{"formula": "Al3NiCu2", "sg": "P4/mmm, no. 123", "xc": "r²SCAN", "phonon-limited basal-plane resistivity at 300 K [μΩ-cm]": 6.762, "ρ_c (phonon-limited, 300 K) [μΩ-cm]": 7.519, "EPC constant λ": 0.257, "electron mean free path at 300 K [nm]": 22.02}
{"formula": "V2TaN3", "sg": "P63mc, no. 186", "xc": "PBEsol", "atomic volume [Å³/atom]": 11}
{"formula": "NbTaCSe2", "sg": "P3m1, no. 156", "xc": "rev-vdW-DF2", "minimum optical phonon frequency ω_min at the Γ point (imaginary modes negative) [cm⁻¹]": 104.2}
{"formula": "ordered LiI0.5Br0.5", "sg": "I-42d, no. 122", "xc": "PBEsol", "electron band mass [m_0]": 0.36}
{"formula": "Nb2Ta3MoC3", "sg": "P3m1, no. 156", "xc": "PET-OMat-S (machine-learned potential)", "remark": "without LO-TO splitting", "highest phonon wavenumber at q = 0 (without LO–TO splitting) [cm⁻¹]": 641}
{"formula": "B-type scandium oxide", "sg": "C2/m, no. 12", "case": "+1.5% uniaxial strain along [001], other dimensions held", "xc": "HISS", "theoretical minimum direct band gap [eV]": 6.343, "lab value": "unstrained Sc2O3 (Ia-3): band gap = 6.3 eV"}
{"formula": "defect chalcopyrite manganese gallium selenide", "case": "-3.6% biaxial strain in the (001) plane", "xc": "LDA", "highest spin magnetic moment among all atomic sites [μ_B]": 3.924, "strain energy [meV/atom]": 10.91, "mean biaxial stress (tension positive) [GPa]": -2.194, "lab value": "unstrained MnGa2Se4 (I-4): ordered moment = 4.8 μB (for Mn, neutron powder diffraction at 4.2 and 3 K)"}
{"formula": "β-tellurium trioxide", "case": "+1.2% biaxial strain in the (0001) plane", "xc": "r²SCAN", "strain energy [meV/atom]": 1.230, "mean biaxial stress (tension positive) [GPa]": 1.792}
{"formula": "TiSiO4", "sg": "Cmmm", "xc": "r²SCAN", "remark": "without LO-TO splitting", "highest phonon wavenumber at q = 0 (without LO–TO splitting) [cm⁻¹]": 874}
{"formula": "HgPb3S4", "sg": "P-43m", "xc": "LDA", "frequency of the highest optical mode at Γ in the computed cell [cm⁻¹]": 270.7}
{"formula": "Ga2In5As2Sb5", "sg": "R3m", "xc": "MACE-MPA-0 (machine-learned potential)", "bulk modulus [GPa]": 45}
{"formula": "Cu4AgTi", "sg": "F-43m, no. 216", "xc": "PBEsol", "electrical resistivity at 300 K [μΩ-cm]": 58}
{"formula": "HfTaSi2P2", "sg": "P4mm, no. 99", "xc": "AM05", "N(E) within ~0.2 eV of E_F [states/eV per atom]": 0.205}
{"formula": "Bi2SnIn2", "sg": "C2/m, no. 12", "case": "+1% biaxial strain in the (100) plane, other dimensions held", "xc": "PBEsol", "remark": "without LO-TO splitting", "highest phonon wavenumber at q = 0 (without LO–TO splitting) [cm⁻¹]": 107}
{"formula": "Al5N2P2Sb", "sg": "R3m, no. 160", "case": "+2.25% uniaxial strain along [11-20], other dimensions held", "xc": "LDA", "remark": "doubtful", "N(E) within ~0.2 eV of E_F [states/eV per atom]": 0.200}
{"formula": "beta-beryllium nitride", "xc": "r²SCAN", "theoretical bandgap energy [eV]": 4.0, "lab value": "Be3N2 (Ia-3): band gap = 3.8 eV (film, ellipsometry)"}
{"formula": "Ca2SSe", "sg": "R-3m", "xc": "WC", "theoretical bandgap energy [eV]": 1.9}
{"formula": "Al2Ca6O", "sg": "C2/m, no. 12", "xc": "PBEsol", "N(E) within ~0.2 eV of E_F [states/eV per atom]": 0.844}
{"formula": "CoGe2", "sg": "Cmce", "case": "-1.5% biaxial strain in the (001) plane", "xc": "r²SCAN", "remark": "without LO-TO splitting", "highest phonon wavenumber at q = 0 (without LO–TO splitting) [cm⁻¹]": 308}
{"formula": "AuWHf2", "sg": "P4/mmm, no. 123", "xc": "HSE12s", "bulk modulus [GPa]": 159}
{"formula": "PdCo2Mn", "sg": "P4mm, no. 99", "case": "at 3 GPa", "xc": "r²SCAN", "magnetic moment [μB/atom]": 2.0}
{"formula": "MgAlGaSnAs4", "sg": "I-4", "case": "at 2 GPa", "xc": "HISS", "atomic volume [Å³/atom]": 24}
{"formula": "LaCa", "sg": "P-3m1, no. 164", "xc": "PBEsol", "basal-plane ρλ [10⁻¹⁶ Ω m²]": 19.34, "c-axis resistivity–mean free path product [10⁻¹⁶ Ω m²]": 18.89}
{"formula": "TaOBr2I", "sg": "C2/m, no. 12", "xc": "HSE06+D3(BJ)", "enthalpy of formation [eV per atom]": -1.6}
{"formula": "GaTi6Sb", "sg": "Pm-3, no. 200", "xc": "PET-OMat-S (machine-learned potential)", "atomic volume [Å³/atom]": 17}
{"formula": "CuV3", "sg": "Cmmm, no. 65", "case": "at 5 GPa", "xc": "HSEsol", "atomic volume [Å³/atom]": 12}
{"formula": "GaPtCa2O6", "sg": "R-3, no. 148", "case": "at 16 GPa", "xc": "r²SCAN", "N(E) within ~0.2 eV of E_F [states/eV per atom]": 0.486}
{"formula": "HgMg2Ge", "sg": "Fm-3m, no. 225", "xc": "PBEsol", "remark": "without LO-TO splitting", "highest phonon wavenumber at q = 0 (without LO–TO splitting) [cm⁻¹]": 200}
{"formula": "CoRuZrSc", "sg": "P4mm, no. 99", "case": "-1.2% biaxial strain in the (100) plane", "xc": "WC", "remark": "doubtful", "Fermi velocity averaged over the Fermi surface [10⁵ m/s]": 3.442}
{"formula": "Sc2CoAg", "sg": "P4/mmm", "case": "at 3 GPa", "xc": "MACE-MPA-0 (machine-learned potential)", "atomic volume [Å³/atom]": 17}
{"formula": "ZnMg2BN3", "sg": "P63/mmc, no. 194", "xc": "LDA", "enthalpy of formation [eV per atom]": -0.9}
{"formula": "RuWV4", "sg": "Cmmm, no. 65", "xc": "PET-MAD-S 1.6 (machine-learned potential)", "remark": "without LO-TO splitting", "highest phonon wavenumber at q = 0 (without LO–TO splitting) [cm⁻¹]": 339}